With DFT (PBEsol), we obtain for Cr2Bi (#139) (remark: doubtful) a N(E) within ~0.2 eV of EF of 1.149 states/eV per atom and a ⟨vF⟩ of 3.120 10⁵ m/s.
With DFT-LDA, we obtain for ZnIn2SiO6 (R-3) (+3% biaxial strain in the (0001) plane) an effective mass of electrons of 0.18 m_e.
Calculations on Sr2TiPbO6 (P4/mmm) (at 5 GPa) with DFT (PBEsol) yield a cell volume per atom of 13 Å^3/atom.
With r2SCAN meta-GGA, we obtain for Sn3Ge5 (#6) a ΔEf of 0.1 eV atom⁻¹.
Calculations on W2MoGeSi5 (Cm) (-2% uniaxial strain along [010]) with DFT (PBE) (remark: doubtful) yield a N(E) within ~0.2 eV of EF of 0.108 states/eV per atom.
With CHGNet 0.3.0 (machine-learned potential), we obtain for AuCuSn2 (#156) (biaxially strained by -3.6% in the (0001) plane) a strain-induced change in total energy of 8.844 meV atom⁻¹ and an average in-plane stress (tensile positive) of -1.657 GPa.
Calculations on α-WSi2 (-2% uniaxial strain parallel to [100]) with rev-vdW-DF2 yield a N(E) within ~0.2 eV of EF of 0.109 states/eV per atom, a strain-induced change in total energy of 6.768 meV atom⁻¹ and a uniaxial stress (tension positive) of -8.006 GPa.
Calculations on SnSiO4 (#109) with BLYP yield an effective mass of electrons of 0.31 m_e.
Calculations on a nanosheet of Hg2Ga2SSe3 with DFT (PBEsol) yield a N(E) within ~0.2 eV of EF of 0.535 states/eV per atom.
With DFT (PBEsol), we obtain for NbMoN2 (#187) a N(E) within ~0.2 eV of EF of 0.380 states/eV per atom.
With DFT-LDA, we obtain for IrPdGeSi (Pm) (+1.2% biaxial strain in the (100) plane) a cell volume per atom of 15 Å^3/atom.
Calculations on ZnSnN2 (F-43m) with DFT (PBE) yield an energy relative to the ordered R3m structure of 7.154 meV atom⁻¹.
Calculations on CoCuGe2 (#31) (+1% biaxial (100) strain at constant perpendicular cell length) with DFT (PBEsol) yield a N(E) within ~0.2 eV of EF of 0.411 states/eV per atom, a strain-induced change in total energy of 2.479 meV atom⁻¹ and an average in-plane stress (tensile positive) of 2.853 GPa.
Calculations on PtS2 (#164) with GFN1-xTB (tight binding) yield a cell volume per atom of 16 Å^3/atom. In the lab, it shows a volume of 18.26 Å³/atom (diffraction).
Calculations on MgSnH3 (#63) (at a pressure of 6 GPa) with DFT (PBEsol) yield a cell volume per atom of 11 Å^3/atom.
Calculations on Na2NiF6 (#225) with CHGNet 0.3.0 (machine-learned potential) yield a cell volume per atom of 12 Å^3/atom.
Calculations on MgZnO2 (#156) (biaxially strained by +1.5% in the (0001) plane) with SevenNet-l3i5 (machine-learned potential) yield a cell volume per atom of 12 Å^3/atom.
With DFT (PBEsol), we obtain for nevskite (BiSe) a theoretical band gap Eg of 0.0 eV.
With CHGNet 0.3.0 (machine-learned potential), we obtain for HfVTiO6 (#156) (at a pressure of 15 GPa) a cell volume per atom of 9 Å^3/atom.
With rVV10, we obtain for MoReTe4 (#187) (at a pressure of 3 GPa) a maximum spin magnetic moment on a single atom of 0.452 Bohr magnetons.
With DFT (PBEsol), we obtain for CsCl-type NbRu (remark: doubtful: the cell is unstable against strain in DFT) a c11 of 158.8 GPa, a c12 of 302.7 GPa and a c44 of 79.10 GPa.
Calculations on a nanosheet of Sc2Se2Te (at the lattice parameters of Ga2Se2Te) with HSE06 hybrid DFT yield a conduction band minimum below the vacuum level of 4.4 eV.
With r2SCAN+rVV10, we obtain for Ge2Ga2Te5 (#164) (biaxially strained by +2.4% in the (0001) plane) an average in-plane stress (tensile positive) of 2.075 GPa.
With DFT (PBEsol), we obtain for Al (Fm-3m) a density of 2.770 g/cm³, an average nearest-neighbor distance of 2.839 Å, an a of 4.014 Å and a mean distance d_avg of the 12 nearest atoms from the Al site of 2.839 Å. Experimentally, Al (Fm-3m) has a density of 2.7 g/cm³ (cubic, 293 K) and a = 4.05 Å.